Calculated properties

According to DFT (PBE), rhombohedral vanadium(II) oxide (R-3m, rhombohedral) has a cell parameter a of 3.192 Å and a lattice parameter c of 6.535 Å.
According to DFT (PBEsol), tetragonal diindium pentatelluride (I4/m, tetragonal) has a cell parameter a of 7.960 Å, a lattice parameter c of 7.271 Å, a density of 6.254 g/cc, an avg. NN distance rNN of 2.848 Å and a closest atom–atom distance of 2.821 Å.
At the DFT (PBEsol) level, monoclinic Fe5Pt3Ni4 (Pm, monoclinic) shows a cell parameter a of 5.148 Å, a unit-cell parameter b of 3.630 Å, a lattice parameter c of 8.144 Å, a density of 12.59 g/cc, an avg. NN distance rNN of 2.534 Å and a conventional unit cell angle β of 107.7 deg.
According to DFT (PBE), N substituting for O (site 1 of 3) in MgZnGeO4 (C2/m) (4.17% N) has a cell parameter a of 10.44 Å, a unit-cell parameter b of 6.140 Å, a lattice parameter c of 5.046 Å, a mean dopant–nearest-neighbour distance of 1.788 Å and a relative change in volume per atom of 0.183 %.
When Mg2NCl (R-3m) is measured, a = 3.299, c = 17.857 Å (powder X-ray diffraction). According to DFT (PBEsol), rhombohedral magnesium nitride chloride (R-3m, rhombohedral) has a cell parameter a of 3.286 Å and a lattice parameter c of 17.78 Å.
When Au2O3 (Fdd2) is measured, a = 10.52, b = 12.827, c = 3.838 Å (diffraction, on the paper's own axes) and the density is 11.33 g/cm³. At the DFT (PBEsol) level, orthorhombic digold trioxide (Fdd2, orthorhombic) shows a cell parameter a of 10.47 Å, a unit-cell parameter b of 12.81 Å, a lattice parameter c of 3.910 Å, a density of 11.19 g/cc, an avg. NN distance rNN of 1.979 Å and a closest atom–atom distance of 1.959 Å.
At the DFT (r2SCAN) level, P replacing C (next to 2 Hf and 4 Ta) in tetragonal HfTaC2 (P4/mmm, tetragonal) (substitution level 1/16) shows a cell parameter a of 3.249 Å, a lattice parameter c of 4.568 Å, an average distance from the dopant site to its 6 nearest neighbors of 2.446 Å and a relative change in volume per atom of 2.941 %.
At the DFT (r2SCAN) level, Cl substituting for Se (4-fold site) in wilkmanite (Ni3Se4) (C2/m) (1 in 16) shows a cell parameter a of 12.16 Å, a unit-cell parameter b of 3.609 Å, a lattice parameter c of 6.140 Å, an average distance from the dopant site to its 4 nearest neighbors of 2.511 Å and a relative change in volume per atom of 0.410 %.
According to PBE+D3(BJ), Cl replacing S (site 5 of 6) in trigonal W2S3Se (P3m1, trigonal) (with 16.7% chlorine) has a cell parameter a of 3.169 Å, a lattice parameter c of 25.07 Å, an average distance from the dopant site to its 3 nearest neighbors of 2.586 Å and a relative change in volume per atom of 1.040 %.
According to DFT (PBE), orthorhombic InAlN2 (Pmc21, orthorhombic) has a cell parameter a of 3.321 Å, a unit-cell parameter b of 5.812 Å and a lattice parameter c of 5.420 Å.
As measured, AgCuS (stromeyerite, Cmcm) has a density of 6.194 g/cm³ (X-ray density). According to DFT (r2SCAN), orthorhombic copper silver sulfide (Pnma, orthorhombic) has a cell parameter a of 8.140 Å, a unit-cell parameter b of 3.985 Å, a lattice parameter c of 6.575 Å, a density of 6.336 g/cc, an avg. NN distance rNN of 2.319 Å and a closest atom–atom distance of 2.239 Å.
At the DFT (PBEsol) level, Ag substituting for Ru in RuPt (R-3m) (under +1% of biaxial strain in the (0001) plane ({111} on the underlying cubic axes), 1 in 16) shows a cell parameter a of 2.746 Å, a lattice parameter c of 13.23 Å, an average distance from the dopant site to its 12 nearest neighbors of 2.788 Å and a relative change in volume per atom of 0.275 %.
At the DFT (PBEsol) level, rhombohedral LaSc2RuO6 (R3, rhombohedral) shows a cell parameter a of 5.444 Å and a lattice parameter c of 14.45 Å.
At the r2SCAN+D3(BJ) level, vanadium replacing W in hexagonal NbWSe4 (P-6m2, hexagonal) (substitution level 1/4) shows a cell parameter a of 3.383 Å, a lattice parameter c of 12.85 Å, an average distance from the dopant site to its 6 nearest neighbors of 2.502 Å and a relative change in volume per atom of -0.150 %.
According to DFT (PBEsol), B replacing Ge in ilmenite-type manganese metagermanate (R-3, rhombohedral) (substitution level 1/8) has a cell parameter a of 4.960 Å, a lattice parameter c of 14.30 Å, an average distance from the dopant site to its 6 nearest neighbors of 2.123 Å and a relative change in volume per atom of -2.127 %.
According to DFT (LDA), In replacing Sn in cubic SnGe (F-43m, cubic) (with 6.25% indium) has a cell parameter a of 6.054 Å, an average distance from the dopant site to its 4 nearest neighbors of 2.594 Å and a relative change in volume per atom of -0.171 %.
According to DFT (PBEsol), orthorhombic ScInGaN3 (Imm2, orthorhombic) (in-plane biaxial strain of -2.4%, (001)-oriented, i.e. {001} in the tetragonal setting) has a cell parameter a of 3.296 Å, a unit-cell parameter b of 3.307 Å and a lattice parameter c of 14.73 Å.
Measurements on TlGaTe2 (I4/mcm) find a = 8.429 Å. According to DFT (PBEsol), TlGaTe2 (I4/mcm) has a cell parameter a of 8.348 Å, a lattice parameter c of 6.766 Å, a density of 7.457 g/cc, an avg. NN distance rNN of 2.838 Å and an average distance between Tl and its 10 nearest neighbours of 3.492 Å.
At the DFT (r2SCAN) level, hexagonal ScCu2N2Cl (P-6m2, hexagonal) shows a cell parameter a of 3.195 Å, a lattice parameter c of 8.728 Å, a density of 5.068 g/cc, an avg. NN distance rNN of 2.098 Å and a closest atom–atom distance of 2.028 Å.
At the PBE+D3(BJ) level, Sn replacing In in beta-indium(II) selenide (substitution level 1/16) shows a cell parameter a of 4.049 Å, a lattice parameter c of 16.73 Å, an average distance from the dopant site to its 4 nearest neighbors of 2.778 Å and a relative change in volume per atom of 0.605 %.
According to rev-vdW-DF2, Au substituting for Ge in GeSb2Te4 (R3m) (1 in 4) has a cell parameter a of 4.258 Å, a lattice parameter c of 40.86 Å, an average distance from the dopant site to its 3 nearest neighbors of 2.812 Å and a relative change in volume per atom of -1.925 %.
According to DFT (PBE), Ga replacing Al (11-fold site) in delta-Al3Ni2 (P-3m1, trigonal) (substitution level 1/18) has a cell parameter a of 4.033 Å, a lattice parameter c of 4.929 Å, an average distance from the dopant site to its 11 nearest neighbors of 2.690 Å and a relative change in volume per atom of 0.090 %.
At the DFT (PBE) level, O substituting for N (site 1 of 2) in Hf2CN (C2/m) (25% O) shows a cell parameter a of 12.31 Å, a unit-cell parameter b of 3.214 Å, a lattice parameter c of 11.08 Å, an average distance from the dopant site to its 6 nearest neighbors of 2.352 Å and a relative change in volume per atom of 0.224 %.
According to PBE+D3(BJ), trigonal Sn3SSe5 (P3m1, trigonal) has a cell parameter a of 3.806 Å and a lattice parameter c of 18.09 Å.